fluorite EuF₂ was studied in GGA-PBE, where its magnetization M equals 2.33 μB per atom.
When PdAl (phase not stated) is measured, the formation enthalpy is -180 kJ/mol. B2 PdAl in Pm-3m was studied in r2SCAN-L, where its E_f equals -0.81 eV per atom.
Within revPBE, TiNiSb in F-43m is found to have an E_f of -0.47 eV per atom.
As measured, Yb2Ti2O7 (Fd-3m) has a volume of 11.68 Å³/atom (diffraction). Within RPBE, pyrochlore Yb₂Ti₂O₇ is found to have a V/N of 12.1 Å³/atom.
Within r2SCANh, tetragonal BiOI in P4/nmm, No. 129 (remark: the highest of several in any direction) is found to have an ω_LO(q → 0) of 507 cm-1.
ZnCr₂Se₄ in Fd3̄m, No. 227 was studied in HSEsol, where its V/N equals 20.3 Å³/atom.
Experiment gives Pb3Bi2S6 (Cmcm) a = 4.09, b = 13.58, c = 20.51 Å (diffraction, on the paper's own axes). lillianite Pb₃Bi₂S₆ was studied in revPBE (remark: it relaxed far from the starting structure), where its lattice parameter along the a axis equals 4.171 angstrom, its lattice parameter b equals 13.835 angstrom and its c-axis length equals 21.111 angstrom.
Experimentally, BiTeI (P3m1) has a = 4.31, c = 6.83 Å (CdI2 type (C6)). BiTeI in P3m1, No. 156 was studied in optB86b-vdW, where its lattice parameter along the a axis equals 4.367 angstrom and its c-axis length equals 6.923 angstrom.
As measured, Tl2O3 (Ia-3) has a = 10.591 Å (cubic). Tl₂O₃ in Ia3̄, No. 206 was studied in AM05, where its lattice parameter along the a axis equals 10.625 angstrom.
Within vdW-DF2, Bi₂ZnB₂O₇ in Pba2, No. 32 is found to have a second-order elastic constant C33 of 157 GPa, a second-order elastic constant C44 of 50.8 GPa and a second-order elastic constant C66 of 43.5 GPa.
Sc₃CrO₆ in R3̄, No. 148 was studied in PBEsol, harmonic, on the crystal relaxed again in that (remark: without LO-TO splitting), where its highest phonon wavenumber at q = 0 (without LO–TO splitting) equals 679 cm-1.
Cu₃SbSe₄ in I4̄2m, No. 121 was studied in r2SCAN+D3, where its second-order elastic constant C33 equals 87.8 GPa, its second-order elastic constant C44 equals 33.3 GPa and its second-order elastic constant C66 equals 31.6 GPa.